Computed values

HSE06 gives Zn3Pb2S2Se3 (Imm2, orthorhombic) (in the Cd2Zn3S2Se3 lattice) a calculated bandgap energy of 0.5 eV. LDA gives Al5CoPt4 (P4/mmm, tetragonal) ([001]–[100] shear strain: +3%) a calculated bandgap energy of 0.0 eV. HSE06 predicts that GaCu2AuS4 (I-42m, tetragonal) (under biaxial strain of +2% in the (001) plane) has a calculated bandgap energy of 0.0 eV. r2SCAN0 predicts that GeGa2S4 (C2/m, monoclinic) has a calculated bandgap energy of 1.3 eV. HSE06+D3 gives sulphur (C2/c, monoclinic) ([010]–[001] shear strain: +3%) a calculated bandgap energy of 2.9 eV. As measured, unstrained S (Fddd) has a band gap of 2.65 eV (298 K). PBEsol predicts that V4N (Pm-3m, cubic) (under biaxial strain of +0.5% in the (110) plane) has a calculated bandgap energy of 0.0 eV. DD-RSH-CAM predicts that anatase (titania) ([001]–[100] shear strain: +3.38%) has a calculated bandgap energy of 4.6 eV. In the lab, unstrained TiO2 (anatase, I41/amd) shows a band gap of 3.2 eV. HSE06 predicts that ferroelectric lithium metatantalate has a calculated bandgap energy of 5.3 eV. As measured, it has an optical gap of 4.64 eV (single crystal, optical absorption).